Calculated properties

Formula; Space group; experiment; Functional; Remark; Result
Ba2VWO6; R-3m; -; r²SCAN+U; -; V/N 13.9 Å³ per atom
Cs4FeTe2I2; Immm; -; r²SCAN+rVV10; -; magnetization M 0.00 μB per atom
potassium tetrafluoromanganate(III) (KMnF4); P21/c; KMnF4 (phase not stated): ordered moment = 2.83 μB (for Mn, 1.5 K, neutron powder diffraction); GGA-PBE; -; "highest magnetic moment on any atom 3.16 μ_B; μ0M 0.48 T; min(E_non-FM) − EFM 0.0 meV per magnetic atom"
TmPd4In3; Im-3m; -; GGA-PBE; -; "modulus of rigidity (G) 27.9 GPa; elastic modulus (E) 77 GPa"
CdV2O4; I41/a; CdV2O4 (Fd-3m): density = 5500 kg/m³; r²SCAN+U; -; "crystallographic density Dx 5.59 g/cm3; formation energy ΔEcp relative to the most competing phases -26 meV atom⁻¹"
LuCu2ScS4; Pc; -; r²SCAN; -; magnetization M 0.00 μB per atom
BaFe4O7; P312; BaFe4O7 (phase not stated): Néel temperature = 945 K (Mossbauer spectroscopy); r²SCAN linear response, Monte Carlo; -; Néel temperature from linear-response theory 986 K
ScCoSi2; R-3m; -; r²SCAN; -; magnetization M 0.00 μB per atom
HgTaBr7; P1; -; r²SCAN+D4; -; lattice energy 99.4 kJ mol⁻¹
BaCd2MnTe4; P3121; -; r²SCAN+rVV10; -; "highest magnetic moment on any atom 4.32 μ_B; μ0M 0.00 T; min(E_non-FM) − EFM -9 meV per magnetic atom"
TbZn2; Imma; -; GGA-PBE; 4f levels left out; calculated electronic band gap 0.00 eV
Ca2ZnN2; I4/mmm; volume = 16.26 Å³/atom (diffraction); r²SCANh; -; V/N 15.9 Å³ per atom
CeCo2P2; P4/nmm; -; r²SCAN; -; E_f -1.03 eV atom⁻¹
Li(NH3)Br; P21; -; optB86b-vdW; -; E_f -0.79 eV atom⁻¹
otavite (cadmium carbonate); R-3c; -; DD-RSH-CAM with spin-orbit coupling; -; calculated excess of the smallest direct bandgap over the fundamental bandgap at the DD-RSH-CAM level 0.85 eV
rubidium tetrafluoroborate (RbBF4); F-43m; -; GGA-PBE; -; "crystallographic density Dx 2.34 g/cm3; formation energy ΔEcp relative to the most competing phases 75 meV atom⁻¹; atomisation energy per atom 4.90 eV atom⁻¹"
Ca3Co7Ni2B6; Cmmm; -; r²SCAN; -; E_f -0.25 eV atom⁻¹
FeHf(PO4)2; C2/m; -; r²SCAN+U; -; magnetization M 0.33 μB per atom
Mn5Au3Ga; C2; -; r²SCAN; -; E_f -0.29 eV atom⁻¹
LuPtAu; F-43m; -; GGA-PBE; -; "crystallographic density Dx 13.77 g/cm3; atomisation energy per atom 5.05 eV atom⁻¹; density of states at the Fermi level 0.41 per eV per atom"
BaSi2S5; R-3c; -; r²SCAN; -; magnetization M 0.00 μB per atom
KCrVO6; P-1; -; r²SCAN+rVV10; -; calculated lowest direct bandgap 2.38 eV
MnAlSi; P4/nmm; -; r²SCAN; -; "highest magnetic moment on any atom 2.20 μ_B; μ0M 0.60 T; magnitude of the spin polarisation P at the Fermi energy 25 %; min(E_non-FM) − EFM 20 meV per magnetic atom"
KMg(CO3)(HCO3); P1; -; r²SCAN; -; E_f -1.82 eV atom⁻¹